Calculated properties

GFN1-xTB (tight binding) predicts that tetradymite-type Bi2Te2Se [R-3m] (+3.6% shear strain between [11-20] and [1-100]) (remark: without LO-TO splitting) has an ω_max(Γ) of 180 cm-1. Measurements on unstrained Bi2Te2Se (ordered tetradymite, quintuple layers Te-Bi-Se-Bi-Te, R-3m) find a highest zone-centre phonon of 154.6 cm⁻¹ (single crystal, 10 K, Raman scattering).

MACE-MPA-0+D3(BJ) (machine-learned potential) gives Rb₂SrCd₂O₄ [C2/m, no. 12] (remark: without LO-TO splitting) an ω_max(Γ) of 449 cm-1.

DFT-PBEsol gives NbPtIr₄ [F-43m, no. 216] (remark: without LO-TO splitting) an ω_max(Γ) of 312 cm-1.

DFT-PBEsol predicts that Nb2VZn [P4/mmm] (remark: without LO-TO splitting) has an ω_max(Γ) of 268 cm-1.

DFT-r2SCAN gives Sr₃Ca₃Pt₃Ag₂Au [C2, no. 5] (+2.4% biaxial strain in the (100) plane, other dimensions held) (remark: without LO-TO splitting) an ω_max(Γ) of 170 cm-1.

DFT-r2SCAN predicts that ScAgGa [P-6m2, no. 187] (+1.5% uniaxial strain along [1-100]) (remark: without LO-TO splitting) has an ω_max(Γ) of 210 cm-1.

rev-vdW-DF2 gives Zr₂AgZn [P4/mmm, no. 123] (remark: without LO-TO splitting) an ω_max(Γ) of 184 cm-1.

MACE-MPA-0 (machine-learned potential) gives Pd₃In [Pm-3m, no. 221] (-1.5% biaxial strain in the (111) plane) (remark: without LO-TO splitting) an ω_max(Γ) of 186 cm-1.

DFT-r2SCAN gives hexagonal Mn₃Ge (+2.4% biaxial strain in the (11-20) plane) (remark: without LO-TO splitting) an ω_max(Γ) of 263 cm-1.

DFT-PBEsol gives NiAg₄Cu₂ [I4/mmm, no. 139] (remark: without LO-TO splitting) an ω_max(Γ) of 249 cm-1.

HSE06+D3(BJ) predicts that ZrSHCl [R3m] (-2.4% uniaxial strain along [1-100]) (remark: without LO-TO splitting) has an ω_max(Γ) of 1512 cm-1.

DFT-PBEsol gives ScSbS₃ [R3c, no. 161] (remark: without LO-TO splitting) an ω_max(Γ) of 336 cm-1.

DFT-r2SCAN predicts that Ga₅Al₃As₈ [P3m1, no. 156] (remark: without LO-TO splitting) has an ω_max(Γ) of 387 cm-1.

PET-OMat-S (machine-learned potential) predicts that Ge₃SnTe₄ [I-42m, no. 121] (on the lattice of Cd3SnTe4) (remark: without LO-TO splitting) has an ω_max(Γ) of 131 cm-1.

PET-OMat-S (machine-learned potential) gives K2CaHfS4 [P2/m] (remark: without LO-TO splitting) an ω_max(Γ) of 306 cm-1.

PET-OMat-S (machine-learned potential) gives SrSnSeO6 [P312] (remark: without LO-TO splitting) an ω_max(Γ) of 639 cm-1.